Simulation summary

We ran PBEsol+DMFT on HfTiGe2O8 (I-4) and found that its largest local d moment surviving at long times in the paramagnet is 0.000 μB and its largest instantaneous d-electron local moment is 1.149 μB.
We ran TASK on rhombohedral Pb₃SnO₆ (#148) and found that its calculated bandgap energy is 1.48 eV.
When BaMgBiF (P4/nmm) (+2% biaxial strain in the (001) plane) is calculated with PET-MAD-S 1.6 (machine-learned potential), the E_strained − E_unstrained is 3.839 meV per atom and the half-trace of the in-plane stress tensor (compression negative) is 1.153 GPa.
When Hf2SiAs3 (P-4m2) is calculated with BEEF-vdW, the ΔHf is -0.67 eV atom⁻¹.
When hexagonal Hf₃W₃Ge₂Si (#189) is calculated with rev-vdW-DF2, the DOS near EF (about ±0.2 eV) is 0.942 states/eV per atom.
When orthorhombic Hf₃BN₂ (#71) ((001)-plane biaxial strain: -2.25%) is calculated with DFT (PBEsol), the lowest optical phonon frequency at Γ (imaginary shown as negative) is 132.8 cm-1.
We ran WC on tetragonal TiTaZn₄ (#123) (in the TiVZn₄ lattice) and found that its calculated bandgap energy is 0.00 eV.
We ran BLYP on tetragonal AgInSn₂ (#123) and found that its ΔHf is 0.13 eV atom⁻¹.
We ran rVV10 on Ti5VNiPd (Pmm2) (+1.5% biaxial strain in the (100) plane) and found that its calculated bandgap energy is 0.00 eV.
When tetragonal InAl₂PAs₂ (#119) is calculated with DFT (PBEsol), the mean atomic volume is 23.6 Å^3/atom.
We ran hybrid DFT (HSE06) on Li4CuPBrCl (Imm2) and found that its mean atomic volume is 21.3 Å^3/atom.
When HfCoGe2 (P4/nmm) (+1.5% biaxial strain in the (110) plane) is calculated with hybrid DFT (HSE06), the calculated bandgap energy is 0.00 eV.
We ran MACE-MPA-0 (machine-learned potential) on Ag2CoSn (P63/mmc) and found that its elastic stiffness constant C44 is 24.77 GPa, its Poisson's ratio from the Hill-averaged bulk and shear moduli is 0.358, its polycrystalline longitudinal sound velocity is 3.658 km/s, its polycrystalline transverse sound velocity is 1.722 km/s and its elastic-constant Debye temperature TD is 221.4 K.
When tetragonal Nb₂Au (#140) is calculated with DFT (PBEsol), the lowest optical phonon frequency at Γ (imaginary shown as negative) is 29.11 cm-1.
We ran hybrid DFT (HSE06) on tetragonal AgScS₂ (#122) and found that its calculated bandgap energy is 2.85 eV.
When rhombohedral ordered ZnS₀.₄Se₀.₂Te₀.₄ (#160) (+1.5% axial strain in the [11̄00] direction) is calculated with DFT (r2SCAN), the mean atomic volume is 23.9 Å^3/atom.
We ran PBEsol+U+D4 on trigonal Zn₃Se₂Te (#156) and found that its lowest optical phonon frequency at Γ (imaginary shown as negative) is 40.00 cm-1.
When monoclinic nickel tungstate (+2% biaxial strain parallel to (001), zero out-of-plane strain) is calculated with PBEsol0 (remark: not the ground state), the total magnetic moment per atom is 0.33 Bohr magnetons per atom.
When tetragonal CsBe₄P₃ (#123) is calculated with DFT (PBEsol), the hole conductivity effective mass (directional harmonic mean) is 0.290 mₑ, the G_VRH is 44.25 GPa, the modulus of elasticity (Hill average) is 105.3 GPa, the elastic stiffness constant C11 is 153.8 GPa and the elastic stiffness constant C12 is 8.85 GPa.
When rhombohedral RbKO (#166) is calculated with DFT (PBEsol), the mean long-wavelength refractive index is 1.844.
We ran PBEsol+DMFT on TiSiTa2C4 (P2/m) and found that its largest local d moment surviving at long times in the paramagnet is 0.000 μB, its largest instantaneous d-electron local moment is 1.488 μB and its quasiparticle mass renormalisation is 1.020.
When orthorhombic dicobalt nitride (Co₂N) (#58) (sheared by +3.6% between the [010] and [100] axes) is calculated with LAK, the DOS near EF (about ±0.2 eV) is 0.750 states/eV per atom.
We ran DFT (r2SCAN) on MoSi2-type Ti2Pd (I4/mmm) (+1.5% biaxial strain in the (110) plane, other dimensions held) and found that its lowest optical phonon frequency at Γ (imaginary shown as negative) is 138.4 cm-1.
We ran PBEsol+D3(BJ) on tetragonal Ca₃MgCu₂ (#123) (+1% biaxial strain parallel to (100), zero out-of-plane strain) and found that its DOS near EF (about ±0.2 eV) is 0.831 states/eV per atom.
We ran LC-ωPBE on cubic magnesium silicide ((001)-plane biaxial strain: -1%) and found that its calculated lowest direct band-gap energy E_dir is 7.016 eV. Experimentally, unstrained Mg2Si (Fm-3m) has a smallest direct gap of 2.17 eV (roughly, at 77 K, by reflectivity).
When rhombohedral PbB₂ZrS₆ (#148) is calculated with DFT-LDA, the electron effective mass is 0.34 mₑ.
When monoclinic Y₆Pt₃Al₂Ga (#5) is calculated with DFT (PBEsol), the bulk modulus is 84 GPa.
We ran DFT (PBEsol) on rhombohedral RbNaLiSb (#160) and found that its mean atomic volume is 34.6 Å^3/atom.
When orthorhombic Ag₃Sb (#59) ((010)-plane biaxial strain: +2.25%) is calculated with hybrid DFT (HSE06), the mean atomic volume is 20.1 Å^3/atom. Experiment gives unstrained Ag3Sb (Pmmn) a volume of 19.03 Å³/atom (diffraction).
We ran hybrid DFT (HSE06) on hexagonal ScPt₂Zn₃ (#191) and found that its calculated bandgap energy is 0.00 eV.
When trigonal ordered In₀.₂₅Ga₀.₇₅Te₀.₅S₀.₅ (#156) (pressure: 6 GPa) is calculated with PET-OMat-S+D3(BJ) (machine-learned potential), the mean atomic volume is 23.1 Å^3/atom.
When hexagonal Sc₂O (#186) is calculated with DFT (r2SCAN), the ρ_calc is 3.765 g/cm3, the avg. NN distance rNN is 2.226 Å, the unit cell dimension a is 3.218 Å, the c-axis lattice parameter is 10.42 Å and the average of the 6 shortest interatomic distances from the O site is 2.228 Å.